crystal  symmetry  system  functional  remark  result  experiment
RuBi₂ScO₆  R3, no. 146  -  DFT-PBE  -  ΔE_f -1.62 eV per atom  -
AsTaO₄  Cmmm, no. 65  -  DFT-PBE  doubtful  hole effective mass (harmonic mean over directions) 1.941 m_0  -
MoTi  Pm3̄m, no. 221  -  DFT-PBEsol  -  ΔE_f -0.04 eV per atom  -
SnSSe  -  ultrathin sheet  DFT-r2SCAN  doubtful  E_vac − E_CBM 4.97 eV  -
HfSi₂C₃  P3m1, no. 156  -  rev-vdW-DF2  -  electronic density of states near the Fermi level (within about 0.2 eV) 0.239 states/eV per atom  -
B1 MgO  -  +1.2% (111) biaxial strain  GW (G0W0 from PBE)  -  calculated energy band gap 6.58 eV  unstrained MgO (magnesia, Fm-3m): band gap 7.8 eV
PbAgAuCo  R3̄m, no. 166  external pressure of 5 GPa  DFT-PBEsol  -  electronic density of states near the Fermi level (within about 0.2 eV) 0.962 states/eV per atom; spin polarization around the Fermi energy -67.40 %; highest spin magnetic moment among all atomic sites 1.388 μ_B  -
SnRuSr₂O₆  C2/m, no. 12  -  MACE-MPA-0 (machine-learned potential)  -  lowest zone-centre optic mode frequency (negative when imaginary) 79.16 cm-1  -
GaOs₂P  P2₁, no. 4  -  DFT-r2SCAN  -  electron effective mass 1.42 m_0  -
Cu₄PtPdCo₂  P4mm, no. 99  -0.75% (001) biaxial strain  EAM (force field)  -  energy relative to the unstrained structure 0.469 meV/atom; average of the two in-plane principal stresses (tension taken as positive) -0.818 GPa  -
Al₂ZnO₄  Pnma, no. 62  -  DFT-PBE  -  ρ 4.489 g/cm³; avg. NN distance r_NN 1.865 Å; lattice parameter a 9.449 Å; lattice constant b 5.868 Å; lattice parameter c 4.893 Å; average nearest-neighbor distance at the 4-coordinate Zn site 1.975 Å  Al2ZnO4 (gahnite, Fd-3m): density 4.55 g/cm³
IrTi₂HfSi₄  Pm, no. 6  +2.4% (001) biaxial strain  SCAN  -  electronic density of states near the Fermi level (within about 0.2 eV) 0.462 states/eV per atom  -
GeSSe  -  ultrathin sheet  DFT-PBE  without LO-TO splitting  top zone-centre optical mode 360 cm-1  -
AlGaY₂N₄  P2/m, no. 10  -  DFT-PBE  -  calculated minimum direct band gap 1.088 eV  -
SnZn₂GeO₆  R3, no. 146  -  DFT-PBEsol  -  hole effective mass (harmonic mean over directions) 2.362 m_0  -
Ga₂InSb₃  I4̄m2, no. 119  +2.4% biaxial strain parallel to (100), zero out-of-plane strain  PET-OMAD-S+D3(BJ) (machine-learned potential)  -  energy relative to the unstrained structure 11.96 meV/atom; average of the two in-plane principal stresses (tension taken as positive) 2.566 GPa  -
hawleyite (CdS)  -  -  DFT (LDA)  -  cell volume per atom 23.8 A^3/atom  volume 24.81 Å³/atom (diffraction)
NaLi2Sb  Fm-3m  -  PBE+D4  -  lowest zone-centre optic mode frequency (negative when imaginary) 144.6 cm-1  -
InLiPI  R3m, no. 160  -  PBE+D3(BJ)  doubtful  hole effective mass (harmonic mean over directions) 0.388 m_0  -
L12 Au₃Pd  -  -  SevenNet-l3i5 (machine-learned potential)  -  longitudinal acoustic velocity (polycrystalline average) 3.375 km s⁻¹; transverse wave speed c_T in a polycrystalline solid 1.288 km s⁻¹; Debye temperature Θ_D from the average sound velocity 167.8 K  -
GaSc₃O₆  R3, no. 146  +3.6% [11̄00] uniaxial strain  DFT (LDA)  -  cell volume per atom 10.9 A^3/atom  -
CuCoSi₄  R3̄m, no. 166  +1.5% (0001) biaxial strain  PET-MAD-S 1.6 (machine-learned potential)  -  cell volume per atom 13.7 A^3/atom  -
PbLa₃  Pm3̄m, no. 221  -  PET-MAD-S 1.6 (machine-learned potential)  -  bulk elastic modulus 44 GPa  -
anatase (TiO₂)  -  -  DFT-PBEsol  without LO-TO splitting  top zone-centre optical mode 621 cm-1  highest zone-centre phonon 639 cm⁻¹ (anatase, powder, Raman)
ZnAg₂SiSe₄  P1, no. 1  -  DFT-PBE  -  ρ 5.180 g/cm³; avg. NN distance r_NN 2.405 Å; lattice parameter a 6.918 Å; lattice constant b 6.939 Å; lattice parameter c 13.58 Å  -
wurtzite AlP  P63mc  -  PBEsol+D3(BJ)  -  calculated energy band gap 1.80 eV  AlP (phase not stated): band gap 2.45 eV (approximate)
MoTaS₂Se₂  P6̄m2, no. 187  -1.2% (0001) biaxial strain  PBE+D3(BJ)  -  cell volume per atom 18.8 A^3/atom  -
NbVO₂F₃  P1̄, no. 2  -  PBE+U  -  calculated band gap on the k-point mesh, which may exceed the true gap (0 if below 0.1 eV) 0.43 eV  -
CdPbSSe  P3m1, no. 156  +0.5% [112̄0] uniaxial strain  DFT-r2SCAN  doubtful  electron effective mass 0.28 m_0  -
Sn2SbI  P4/mmm  -  PET-MAD-S 1.6 (machine-learned potential)  without LO-TO splitting  top zone-centre optical mode 118 cm-1  -
ReMo₃S₈  Imm2, no. 44  -  PBE+D3(BJ)  -  ΔE_f -0.86 eV per atom  -
18R-ZnS  R3m, no. 160  +1% [0001] uniaxial strain  WC  -  calculated energy band gap 2.29 eV  unstrained ZnS (zinc blende, F-43m): band gap 3.7 eV